First-principles data

crystal  space group  case  functional  volume [Å³ per atom]  experimental value
Ag₂MgSiSe₄  I4̄2m  +3% uniaxial strain along [001]  PET-MAD-S 1.6 (machine-learned potential)  25  -
AuZn5  P-62m  at 2.5 GPa  DFT (PBEsol)  14  -
KNaSiF6  P312  -  HSE06 hybrid DFT  16  KNaSiF6 (Pnma): volume = 13.94 Å³/atom (diffraction)
TiRuRh2  P4/mmm  -  LAK  15  -
ordered Sn₀.₅Ge₀.₂Si₀.₃  Imm2  -1.6% biaxial strain in the (100) plane  DFT-LDA  27  -
AlKSbH  R3m  +2% biaxial strain in the (0001) plane  vdW-DF3-opt1  26  -
NiP  Cmcm  -  DFT (PBEsol)  12  NiP (Pbca): volume = 12.72 Å³/atom (diffraction)
Al₂Zn₂Gd  I4/mmm  -  DFT (PBEsol)  18  -
In₃ZnAg₄La₂  Amm2  -  DFT (PBEsol)  23  -
Cd₂Ir₃Zr₂  R3̄m  -  r2SCAN meta-GGA  19  -
Pd₂Mo  Immm  -  DFT (PBEsol)  15  -
V₂CaO₆  C2/m  -  PET-OMAD-S (machine-learned potential)  14  -
Al₃InSbAs₃  P3m1  -3% biaxial strain in the (10-10) plane  HSE06 hybrid DFT  25  -
BaHOBr  P6₃mc  -  SG4  23  -
NaMnSb  P4/nmm  -1.5% uniaxial strain along [100]  DFT (PBEsol)  24  -
SrN₆  Fddd  at 2.5 GPa  HSE06 hybrid DFT  14  -